Simulation summary

Within the Hubbard-I limit (on PBEsol, with multiplets scaled to measurement), cubic EuRh3B (space group Pm-3m) is found to have a valence of the f ion in the Hubbard-I limit of 3 and an energy cost of promoting an electron from the occupied bands into the f states within Hubbard-I of 1.2 eV.